crystal  space group  case  measured  theory  remark  result
Pt₂RhAuZn₂  I4/mmm  -  -  SOGGA  -  formation energy from the elements -0.28 eV/atom
Ca₂V₂O₇  C2/m  -  -  DFT (PBEsol)  -  low-frequency dielectric constant 9.5
RuMo₂Al  Ama2  -  -  DFT (PBEsol)  without LO-TO splitting  maximum zone-center phonon frequency (no LO-TO splitting) 362 cm-1
ScTi  Pmma  -  -  PET-OMAD-S (machine-learned potential)  -  shear modulus (VRH average) 25.91 GPa; aggregate Young's modulus Y (VRH) 68.88 GPa; max. Γ phonon freq. (computed cell) 255.8 cm-1; mixing enthalpy (reference states: Ti and Sc, both in space group P63/mmc) 75.68 meV atom⁻¹; Poisson's ratio from the Hill-averaged bulk and shear moduli 0.330; longitudinal wave velocity of the polycrystalline aggregate 5.118 km/s
AlBN2  P-4m2  +2.25% shear strain between [100] and [001]  -  TASK  -  calculated band gap 4.22 eV
TaPO₅  P4/nmm  -  TaPO5 (P21/c): volume 14.08 Å³/atom (diffraction)  vdW-DF3-opt2  -  mean atomic volume 12.0 Å³/atom
HgSnSe  P3m1  -  -  r2SCAN meta-GGA  -  calculated minimum direct energy gap 0.881 eV
B3P2Sb  P3m1  +0.5% biaxial strain in the (0001) plane  -  DFT (PBEsol)  without LO-TO splitting  maximum zone-center phonon frequency (no LO-TO splitting) 790 cm-1
Si₂CGe  P3m1  biaxial ε_∥ = +1.6%, (0001) plane  -  DFT (PBEsol)  -  bulk resistivity at room temperature 74.6 uOhm cm
Hf₂CN₄  P3̄m1  -  -  DFT (PBEsol)  -  mean atomic volume 12.2 Å³/atom
HfTi₄MoN₆  P4/mmm  -  -  DFT (PBEsol)  -  DOS near E_F (about ±0.4 eV) 0.467 states/eV per atom; shear modulus (VRH average) 163.5 GPa; aggregate Young's modulus Y (VRH) 414.8 GPa; C11 511.2 GPa; C12 255.8 GPa; C13 128.9 GPa
TiV₂SnS₈  P2/m  -  -  r2SCAN+rVV10  doubtful: it includes the strain energy of another functional's geometry  formation energy from the elements -1.02 eV/atom
Ba3SrAu2O4I2  Cm  -  -  r2SCAN meta-GGA  -  relative permittivity ε_r (electronic contribution, averaged over directions) 3.845; directionally averaged long-wavelength refractive index 1.961
BiSbO₃  Pna2₁  -1.5% [100] uniaxial strain  -  HSE06 hybrid DFT  -  calculated band gap 3.44 eV
Ti₂PdSb₃  P4̄m2  -  -  vdW-DF3-opt2  -  mean atomic volume 20.2 Å³/atom
Sc₂YAl₂N₅  R3̄m  -  -  r2SCAN meta-GGA  -  lowest zone-center optical phonon frequency (negative if imaginary) 98.76 cm-1; lattice thermal conductivity perpendicular to the c axis at 300 K 9.011 W m⁻¹ K⁻¹